DFT (PBEsol) predicts that InAlPAs (space group Pmm2) has a mean electron effective mass of 0.10 m_e. DFT (PBEsol) predicts that IrNi2Si4 (space group R-3m) has an elastic constant C33 of 380.7 GPa, an elastic constant C44 of 101.6 GPa, a Poisson's ratio (Hill average) of 0.328, a longitudinal speed of sound in a polycrystal of 6.040 km/s, a transverse speed of sound in a polycrystal of 3.057 km/s and an elastic Debye temperature of 429.5 K. HSE06 hybrid DFT predicts that Hf4B3C (space group Pm-3m) has a density of states within about 0.2 eV of the Fermi level of 0.352 states/eV per atom. LAK gives orthorhombic Au7AgCuSn3 (space group Imm2) a density of states within about 0.4 eV of the Fermi level of 0.306 states/eV per atom. HSE06 hybrid DFT gives trigonal Pt2Ga2Sn (space group P-3m1) a formation energy of -0.58 eV/atom. optB88-vdW predicts that cubic RbKZnTe (space group F-43m) (in the RbKHgTe lattice) has a hole mass (harmonic mean over directions) of 0.577 m_e, a shear modulus (Hill average) of 8.52 GPa, a Young's modulus (Hill average) of 21.62 GPa, an elastic constant C11 of 24.80 GPa and an elastic constant C12 of 10.99 GPa. TASK gives tetragonal LaBaO2Br (space group I4mm) a theoretical band gap of 5.35 eV. MACE-MPA-0 (machine-learned potential) predicts that Sn3Se4 (space group Pbam) (remark: doubtful: it relaxed to a cell whose proportions differ from the given one's by over 8%) has a shear modulus (Hill average) of 14.40 GPa, a Young's modulus (Hill average) of 34.98 GPa, a Poisson's ratio (Hill average) of 0.214, a longitudinal speed of sound in a polycrystal of 2.764 km/s, a transverse speed of sound in a polycrystal of 1.666 km/s and an elastic Debye temperature of 175.1 K. DFT (PBEsol) gives tetragonal MnFeAl (space group I4mm) a formation energy of -0.24 eV/atom. DFT (PBEsol) gives orthorhombic Sc3Ti3Rh4In6 (space group Amm2) a volume of 18.1 Å³/atom. HSEsol+SOC predicts that monoclinic NiTi2Te4 (space group C2/m) has a theoretical band gap of 0.00 eV. rMS-RPBEl predicts that tetragonal Ru2NiSnSi2 (space group P4/mmm) has a volume of 13.5 Å³/atom. vdW-DF-cx gives orthorhombic LaLuTa2N4O2 (space group Fmm2) (remark: doubtful: it includes the strain energy of another functional's geometry) a formation energy of -2.22 eV/atom. DFT (PBEsol) gives monoclinic Mn3Ni2IrSi6 (space group C2/m) a lowest optical phonon at the zone centre (negative if imaginary) of 110.4 cm⁻¹. HSE06 hybrid DFT gives tetragonal CoPtNi2Si4 (space group I4mm) (I4mm configuration, 20% heteroatomic pairs) a theoretical band gap of 0.00 eV. DFT (PBEsol) predicts that monoclinic PtPd3P (space group C2/m) (+1% (001) biaxial strain) has a volume of 15.0 Å³/atom. r2SCAN meta-GGA gives tetragonal Ca2MgPt4Ge3 (space group P-4m2) (-1% (110) biaxial strain) a volume of 19.0 Å³/atom. sX-LDA gives rhombohedral CuCPS (space group R3m) (R3m configuration, 40% heteroatomic pairs) a theoretical band gap of 1.04 eV. DFT (PBEsol) predicts that orthorhombic ZrNbZn6 (space group Amm2) has a volume of 15.3 Å³/atom. HSE06 hybrid DFT gives cubic Mg2RuH6 (space group Fm-3m) (uniaxial [111] strain of -2%) a theoretical band gap of 4.57 eV. PET-OMat-S (machine-learned potential) gives double perovskite Sr2CoNbO6 (space group Fm-3m) a longitudinal speed of sound in a polycrystal of 6.911 km/s, a transverse speed of sound in a polycrystal of 3.966 km/s and an elastic Debye temperature of 570.1 K. When SiO2 (amorphous) is measured, the electron mass is 0.5 m_e (film, tunnelling effective mass, thermally grown thin oxide, Fowler-Nordheim tunnelling). r2SCAN meta-GGA gives coesite (silica) (-1.6% (010) biaxial strain) a mean electron effective mass of 0.48 m_e. DFT (PBEsol) gives monoclinic Nb3SnO8 (space group P2) a volume of 12.6 Å³/atom. r2SCAN meta-GGA predicts that orthorhombic TaRh2 (space group Immm) has a transverse speed of sound in a polycrystal of 2.267 km/s and an elastic Debye temperature of 307.8 K. PET-MAD-S 1.6 (machine-learned potential) predicts that B19 MoRh (space group Pmma) (-1.2% uniaxial strain along [100]) has an energy relative to the unstrained cell of 2.507 meV/atom and a uniaxial stress, positive in tension of -4.626 GPa. When URhAl (P-62m) is measured, the saturation moment per atom is 0.35 μB (single crystal, 2 K, SQUID magnetometry). PBEsol+SOC predicts that hexagonal URhAl (space group P-62m) has a net magnetic moment of 0.47 μB/atom. DFT (PBEsol) gives monoclinic Sr2MgCl6 (space group C2/m) a median energy of the optical transitions of 9.086 eV. r2SCAN meta-GGA predicts that cubic InZrCu4 (space group F-43m) has a theoretical band gap of 0.00 eV. rev-vdW-DF2 gives ZrVS2Se2 (space group P-3m1) a spin polarisation near the Fermi level of 52.25 % and a largest spin moment on one atom of 1.093 μB. PET-OMat-S (machine-learned potential) predicts that monoclinic Cr2Rh2CoNi (space group Pm) has a formation energy of -0.04 eV/atom. Experiment gives unstrained CaNiN (P42/mmc) a volume of 14.98 Å³/atom (diffraction). MACE-MPA-0 (machine-learned potential) gives CaNiN (space group P4/mmm) (+0.8% uniaxial strain along [001]) a volume of 15.0 Å³/atom. vdW-DF-cx+U predicts that Gd2C (space group R-3m) has a density of states within about 0.2 eV of the Fermi level of 0.579 states/eV per atom, a mean Fermi velocity of 3.080 10⁵ m/s, a spin polarisation near the Fermi level of -6.26 % and a largest spin moment on one atom of 7.058 μB.